Calculated properties

[B3LYP] Ca₃Ga₂O₆ (#139): theoretical width of the largest electronic gap close to EF = 3.451 eV, theoretical electronic gap between occupied and empty levels = 3.451 eV
[r2SCAN meta-GGA] ordered GaP₀.₁₂₅As₀.₈₇₅ (#8), Zn_Ga defect (site 2 of 8), sublattice concentration 1/16: theoretical width of the largest electronic gap close to EF = 1.008 eV, theoretical electronic gap between occupied and empty levels = 0.000 eV
[HSE06 hybrid DFT] Ga₂Ge₂O₇ (#14), In_Ge defect, sublattice concentration 1/8: theoretical width of the largest electronic gap close to EF = 2.365 eV, theoretical electronic gap between occupied and empty levels = 2.365 eV, net μ_spin per cell = 1 Bohr magnetons, largest atomic spin magnetic moment = 0.800 Bohr magnetons
[HSE06 hybrid DFT] Rb₂H₂SeO₂Cl₄ (#36): theoretical width of the largest electronic gap close to EF = 3.772 eV, theoretical electronic gap between occupied and empty levels = 3.772 eV
[HSE06 hybrid DFT] ordered AlAs₀.₄Sb₀.₆ (#8): theoretical width of the largest electronic gap close to EF = 1.380 eV, theoretical electronic gap between occupied and empty levels = 1.380 eV
[r2SCAN+D3(BJ)-ATM] ordered GaP₀.₆As₀.₄ (#8): theoretical width of the largest electronic gap close to EF = 1.696 eV, theoretical electronic gap between occupied and empty levels = 1.696 eV [experimental value: GaP0.6As0.4 (alloy, F-43m): band gap = 2.1 eV (300 K)]
[HSE06 hybrid DFT] NaPbIrH6 (F-43m), Bi substituting for Pb, 1 in 4: theoretical width of the largest electronic gap close to EF = 2.711 eV, theoretical electronic gap between occupied and empty levels = 0.000 eV
[r2SCAN+rVV10] CoAsO₄ (#74): theoretical width of the largest electronic gap close to EF = 1.984 eV, theoretical electronic gap between occupied and empty levels = 1.984 eV
[HSE06 hybrid DFT] cubic ZnS, Mn_Zn defect, sublattice concentration 1/16: theoretical width of the largest electronic gap close to EF = 3.118 eV, theoretical electronic gap between occupied and empty levels = 3.118 eV, net μ_spin per cell = 5 Bohr magnetons, largest atomic spin magnetic moment = 4.451 Bohr magnetons [experimental value: undoped ZnS (sphalerite, F-43m): band gap = 3.7 eV (0 K)]
[HSE06 hybrid DFT] SrAgTeF (P4/nmm), Sb substituting for Te, 1 in 8: theoretical width of the largest electronic gap close to EF = 1.490 eV, theoretical electronic gap between occupied and empty levels = 0.000 eV, largest atomic spin magnetic moment = 0.282 Bohr magnetons
[DFT (PBEsol)] Cs₃YF₆ (#2), Se_F defect (site 1 of 3), sublattice concentration 1/18: theoretical width of the largest electronic gap close to EF = 3.416 eV, theoretical electronic gap between occupied and empty levels = 0.492 eV
[HSE06 hybrid DFT] AgCuHgSnS₄ (#82), In_Sn defect, sublattice concentration 1/4: theoretical width of the largest electronic gap close to EF = 0.784 eV, theoretical electronic gap between occupied and empty levels = 0.000 eV
[DD-r2SCANH] Be₂SnGeP₄ (#82): theoretical width of the largest electronic gap close to EF = 1.625 eV, theoretical electronic gap between occupied and empty levels = 1.625 eV
[HSE06 hybrid DFT] KLi₂LuSb₂ (#164), Mg_Li defect, sublattice concentration 1/18: theoretical width of the largest electronic gap close to EF = 1.077 eV, theoretical electronic gap between occupied and empty levels = 0.000 eV
[HSE06 hybrid DFT] BaSrGa₄O₈ (#162): theoretical width of the largest electronic gap close to EF = 4.587 eV, theoretical electronic gap between occupied and empty levels = 4.587 eV
[vdW-DF3-opt1] InGaAl₂O₆ (#160), Si_In defect, sublattice concentration 1/4: theoretical width of the largest electronic gap close to EF = 2.242 eV, theoretical electronic gap between occupied and empty levels = 0.000 eV